HSE06 predicts that ZrTiAg2Cu2In2 in P-4m2 (on the lattice of ZrTiPd2Cu2In2) has a computed bandgap of 0.00 eV.
HSE06+D3(BJ) predicts that Sn2TiSe4Te2 in C2/m (at p = 4.5 GPa) has a V/N of 23.0 Å³/atom.
r2SCAN predicts that Sc2Ru4BCSi2 in Amm2 has a DOS near E_F (about ±0.2 eV) of 0.310 states/eV per atom.
r2SCAN+D3(BJ) predicts that AgCuGa4 in P4/mmm has a DOS near E_F (about ±0.2 eV) of 0.263 states/eV per atom.
r2SCAN+D3(BJ) predicts that ScSbSe3 in P21/m (uniaxial strain ε = +1% along [100]) has a unit cell dimension a of 7.066 Å, a cell length b of 3.878 Å, a c-axis length of 9.600 Å, a ρ of 5.096 g cm⁻³, a mean distance to the closest neighbouring atom of 2.676 Å and a minimum distance from Sc to its nearest neighbors of 2.699 Å.
vdW-DF2 gives W2SiGe in P2/m a formation energy of 0.63 eV/atom.
r2SCAN gives In3N2As in P3m1 a DOS near E_F (about ±0.2 eV) of 0.140 states/eV per atom.
optB88-vdW gives Sr2PBr in I41/amd a reciprocal of the direction-averaged inverse hole effective mass of 0.676 m₀, an isotropic shear modulus μ (Hill approximation) of 23.22 GPa, a Hill-averaged Young's modulus of 57.01 GPa, a stiffness matrix element C11 of 92.05 GPa, a stiffness matrix element C12 of 14.85 GPa and a stiffness matrix element C13 of 13.83 GPa.
HSE06 predicts that InGaSSe2 in Cc (-1.5% biaxial strain in the (010) plane) has a computed minimum direct band gap of 2.122 eV.
HSE06 predicts that Zr2NTe in P63/mmc has a DOS near E_F (about ±0.2 eV) of 0.332 states/eV per atom.
HSE06+D3(BJ) predicts that CuSe2O5 in C2/c (remark: not the ground state) has a net magnetic moment μ of 0.12 Bohr magnetons per atom.
PBEsol predicts that Pb3SnSe4 in P4/mmm has a formation energy of -0.51 eV/atom.
PBEsol predicts that Ba2AlNi3Ge4 in C222 has a mean Ni–neighbor distance (4 nearest neighbors) of 2.382 Å.
r2SCAN predicts that anatase HfO2 (uniaxial strain ε = -2% along [001]) has a V/N of 13.7 Å³/atom. Measurements on unstrained HfO2 (P21/c) find a volume of 11.53 Å³/atom (diffraction).
r2SCAN predicts that Ca2BiBr in R-3m (uniaxial strain ε = -1% along [0001]) has a frequency of the lowest Γ-point optical mode (negative values denote imaginary frequencies) of 42.42 1/cm.
r2SCAN gives orthorhombic Cu2GeSe3 in Imm2 (+1% biaxial strain in the (001) plane) a V/N of 21.7 Å³/atom. Experiment gives unstrained Cu2GeSe3 (Cc) a volume of 21.48 Å³/atom (293 K, diffraction).